Calculated properties

barium dichloride in Pnma, no. 62, neutral vacancy on the Cl sublattice (3-fold site), supercell size: 24 atoms / PBEsol / total magnetization of the cell 1.004 μB / largest atomic spin magnetic moment 0.021 μB
zinc-blende mercury(II) selenide (110) surface, slab thickness = 6.6 Å / WC (remark: doubtful: it includes the strain energy of another functional's geometry) / surface energy γ 0.3 J/m²
alpha-GeSe in Pnma, sheet, 2 layers / rev-vdW-DF2 / ionization potential 4.7 eV; vs measured: GeSe (orthorhombic (GeS-type, Pnma)): ionisation energy 5.47 eV (photoemission)
AlInPAs in I2<sub>1</sub>2<sub>1</sub>2<sub>1</sub>, no. 24 / AM05 (remark: doubtful: it includes the strain energy of another functional's geometry) / formation energy per atom -0.3 eV atom⁻¹
rutile germanium oxide, neutral vacancy on the Ge sublattice, 24-atom cell, O-rich growth conditions / LDA (remark: doubtful: it includes the strain energy of another functional's geometry) / defect formation energy 6.1 eV
FeCoB2 in Pmn21, (100) surface, 9.0 Å film / PBEsol / calculated energy gap 0.0 eV
AlGa<sub>3</sub>As<sub>4</sub> in Pm-3m, no. 221 / PBE (remark: doubtful) / D(E) averaged from about 0.4 eV below to about 0.4 eV above E<sub>F</sub> 0.494 states/eV per atom
ZrTi<sub>2</sub>N<sub>3</sub> in P-3m1, no. 164, neutral H interstitial, supercell size: 24 atoms / optB88-vdW / D(E) averaged from about 0.4 eV below to about 0.4 eV above E<sub>F</sub> 0.380 states/eV per atom
Ga<sub>3</sub>PAsSb (010) surface in Cm, no. 8, slab thickness = 8.1 Å / PBEsol / E<sub>vac</sub> − E<sub>CBM</sub> 4.1 eV
Zr<sub>2</sub>CN in R-3m, no. 166, N-site O, on 1 of 7 sublattice sites / MACE-MPA-0 (machine-learned potential) / substitutional energy -1.9 eV
CuBiOTe in P4/nmm, no. 129 / PBEsol / D(E) averaged from about 0.4 eV below to about 0.4 eV above E<sub>F</sub> 0.129 states/eV per atom
Sn2S3Se in Ima2, neutral Se interstitial, 24-atom cell / SCAN / calculated largest eigenvalue gap in the neighborhood of the Fermi level 0.307 eV / calculated ε(lowest unoccupied) − ε(highest occupied) 0.307 eV